We ran optB86b-vdW on ZrNbN2 (space group R-3m) and found that its D(E) averaged from about 0.4 eV below to about 0.4 eV above EF is 0.398 states/eV per atom. When tetragonal AuI (space group P42/ncm) is calculated with PET-MAD-S 1.6+D3(BJ) (machine-learned potential), the arithmetic mean of the Voigt and Reuss shear moduli is 6.62 GPa, the VRH Young's modulus is 17.82 GPa, the single-crystal elastic constant C11 is 34.91 GPa, the single-crystal elastic constant C12 is 11.60 GPa, the single-crystal elastic constant C13 is 12.25 GPa and the single-crystal elastic constant C33 is 30.41 GPa. In experiments on Li2AgSb (F-43m), the volume is 17.83 Å³/atom (diffraction). When orthorhombic Li2AgSb (space group Cmcm) is calculated with r²SCAN, the average volume per atom is 20.7 Å3/atom. When GeSi11 (space group Cm) is calculated with GFN1-xTB (tight binding), the average volume per atom is 22.2 Å3/atom. When cristobalite-type BPO4 (uniaxial strain ∥ [110]: -0.5%) is calculated with r²SCAN, the static dielectric constant is 4.8. When hexagonal ordered Ge0.75Si0.25 (space group P-6m2) (uniaxial strain ∥ [0001]: +2%) is calculated with GGA-PBEsol, the average volume per atom is 22.5 Å3/atom. We ran PET-MAD-S 1.6 (machine-learned potential) on monoclinic Al6Se7 (space group P21/m) (remark: without LO-TO splitting) and found that its highest optical phonon frequency at Γ is 415 cm⁻¹. We ran GGA-PBE on trigonal LaAgZnAs2 (space group P3m1) (+5.4% shear, axes [1-100] and [0001]) and found that its computed energy band gap is 0.39 eV. When HgZn2PSb (space group P4mm) is calculated with PBE+D3(BJ), the E_f is 0.15 eV atom⁻¹. We ran PET-OMAD-S+D3(BJ) (machine-learned potential) on orthorhombic Ta2NiS5 (space group Cmcm) (+0.5% isotropic strain within the (010) plane) and found that its average volume per atom is 17.8 Å3/atom. We ran GGA-PBE on hexagonal NbMoN2 (space group P-6m2) and found that its bulk modulus K is 332 GPa. We ran r²SCAN on orthorhombic CrNbO4 (space group Cmmm) (alternating spin-up and spin-down (001) planes) (remark: doubtful: it includes the strain energy of another functional's geometry) and found that its energy relative to the FM-initialized state is -7.18 meV per Cr atom. When tetragonal Fe7Co4Ni3 (space group P4mm) is calculated with EAM (force field), the arithmetic mean of the Voigt and Reuss shear moduli is 56.34 GPa, the VRH Young's modulus is 151.3 GPa, the single-crystal elastic constant C11 is 182.9 GPa, the single-crystal elastic constant C12 is 148.6 GPa, the single-crystal elastic constant C13 is 148.7 GPa and the single-crystal elastic constant C33 is 183.0 GPa. We ran GGA-PBEsol on an atomically thin sheet of In2GaBi3S9 and found that its computed energy band gap is 1.43 eV. We ran GGA-PBE on Mg2CdZnO4 (space group P3m1) (P3m1 order with 20% unlike pairs) and found that its average volume per atom is 13.4 Å3/atom. When CrCoF2Cl2 (space group Cmmm) is calculated with GGA-PBEsol, the E_f is -1.43 eV atom⁻¹. Measurements on InAs (F-43m) find a volume of 27.79 Å³/atom (diffraction). When 2H-InAs is calculated with PET-OMat-S (machine-learned potential), the average volume per atom is 29.7 Å3/atom. We ran rVV10 on WNbS4 (space group P-6m2) and found that its average volume per atom is 19.3 Å3/atom. We ran vdW-DF-cx on ScGe2SbTe5 (space group P3m1) (remark: doubtful: it includes the strain energy of another functional's geometry) and found that its E_f is -0.44 eV atom⁻¹. When FePtNi (space group P3m1) (+1% biaxial strain in the (0001) plane) is calculated with PW91, the D(E) averaged from about 0.2 eV below to about 0.2 eV above EF is 0.958 states/eV per atom, the average Fermi velocity is 3.688 10⁵ m/s, the DOS spin polarization near EF is -60.27 %, the maximum atom-resolved spin moment is 2.823 Bohr magnetons, the strain energy is 3.074 meV atom⁻¹ and the ⟨σ∥⟩ (tension positive) is 3.792 GPa. When SiO2 (P63/mmc) is measured, the volume is 15.23 Å³/atom (diffraction). We ran PW91 on high tridymite (SiO2) and found that its average volume per atom is 17.7 Å3/atom. We ran GGA-PBEsol on MnCoPtNi9 (space group P4mm) and found that its computed energy band gap is 0.00 eV. We ran GGA-PBE on tetragonal HgMnTe2 (space group P-4m2) (-0.75% isotropic strain within the (001) plane) and found that its magnetic moment per atom is 0.00 μB per atom. We ran GGA-PBE on monoclinic ordered Ge0.5Si0.5O2 (space group P21) (+0.75% shear, axes [001] and [010]) and found that its computed minimum direct energy gap is 4.005 eV.